DFT results

Formula & Space group & Case & Method & Remark & net spin moment [μ_B/atom] & expt. \\
\hline
tetragonal WMn$_2$Ni & P4/mmm & - & LDA & - & 0.17 & - \\
monoclinic Ni$_2$Fe$_2$Co$_2$Pd & Cm & R3m ordered phase, 25% dissimilar pairs & HSE06 & doubtful: the cells may be in different spin or electronic states, so their differences needn't come from the stated change & 1.72 & - \\
MgBeMn2Te4 & Cm & +3% uniaxial strain along [010] & r²SCAN & - & 0.00 & - \\
cubic TiOsFeAl & F$\bar{4}$3m & +2.4% equibiaxial strain in (001) & WC & - & 0.22 & - \\
Fe3Al4 & I4/mmm & - & AM05 & - & 0.51 & - \\
tetragonal FePtCu$_2$ & I$\bar{4}$m2 & - & LDA & - & 0.80 & - \\
rhombohedral NiGaF$_6$ & R$\bar{3}$ & collinear AFM, moments changing sign from one (10$\bar{1}$0) plane to the next & HSE06 & - & 0.00 & - \\
orthorhombic Fe$_5$Sn$_2$Si & Cmmm & +3% axial strain along [010] at fixed cross-section & r²SCAN & not the ground state; doubtful: it relaxed to a cell whose proportions differ from the given one's by over 8% & 1.22 & - \\
monoclinic CdMnTe$_2$ & Cm & (001) in-plane biaxial strain of +2%, no out-of-plane cell relaxation & r²SCAN & - & 0.00 & - \\
AlB2-type MnB$_2$ & - & - & MS-PBEl & not the ground state & 0.65 & saturation moment per atom 0.0633 μB (AlB2 type) \\
Fe2AlB2 & Cmmm & - & HSE06 & - & 0.60 & net moment 0.48 μB/atom (at 2 K, by magnetometry, on a single crystal) \\
tetragonal CoPt$_4$Fe$_3$ & I4/mmm & - & PBEsol & not the ground state; doubtful & 1.47 & - \\
Mn3CdO4 & R-3m & - & HISS & - & 0.00 & - \\
tetragonal V$_2$FePt$_9$ & P4/mmm & - & r²SCAN+rVV10 & - & 0.62 & - \\
Ni5Si & Cmmm & spins ferromagnetic & r²SCAN & - & 0.29 & - \\
tetragonal HfCoPdIn & P4/nmm & - & r²SCAN & doubtful & 0.36 & - \\
CuTa2O6 & P42/mnm & - & r²SCAN & - & 0.11 & - \\
triclinic MnGa$_2$S$_2$Se$_2$ & P1 & - & r²SCAN+rVV10 & - & 0.71 & - \\
Mn2CoAl & F-43m & +0.75% biaxial strain in the (110) plane & r²SCAN & - & 2.00 & Mn2CoAl (F-43m): net moment 0.482 μB/atom (on a polycrystal) \\
rhombohedral MgRhF$_6$ & R$\bar{3}$ & - & PBEsol & - & 0.12 & - \\
tetragonal Rb$_2$FeF$_5$ & P4/mmm & +3% axial strain along [001] at fixed cross-section & HSE06 & - & 0.00 & - \\
tetragonal InMn$_2$Rh$_3$ & P4/mmm & uniaxial strain ε = -1.6% along [001] & LAK & - & 1.55 & - \\
orthorhombic Cu$_3$FeSe$_2$S$_2$ & Cmm2 & - & optB88-vdW & - & 0.38 & - \\
tetragonal Ir$_2$CoNiAl$_4$ & P4mm & - & PBEsol+SOC & - & 0.07 & - \\